| compound | space group | theory | remark | enthalpy of formation [eV/atom] | lab value |
|---|---|---|---|---|---|
| Hf2ZrSiO8 | P-42m | SevenNet-0 (machine-learned potential) | - | -3.29 | - |
| rhombohedral Sb2S2Se | R-3m | rev-vdW-DF2 | - | -0.30 | - |
| orthorhombic strontium plumbate | Imma | LAK | doubtful: it includes the strain energy of another functional's geometry | -1.95 | SrPbO3 (Pnma): formation enthalpy = -949.4 kJ/mol (powder, 298.15 K, isoperibol solution calorimetry in 6M HCl) |
| tetragonal GeSc2Te4 | I-4m2 | GAM | - | -0.42 | - |
| MgAuF5 | P-1 | DFT (r2SCAN) | - | -2.32 | - |
| Co2Ag2CuIr | C2/m | DFT (r2SCAN) | - | 0.31 | - |
| GaIn3As2Sb2 | Pm | optB88-vdW | doubtful: it includes the strain energy of another functional's geometry | -0.13 | - |
| tetragonal NbCr8 | I4/mmm | PET-OMat-S (machine-learned potential) | - | 0.06 | - |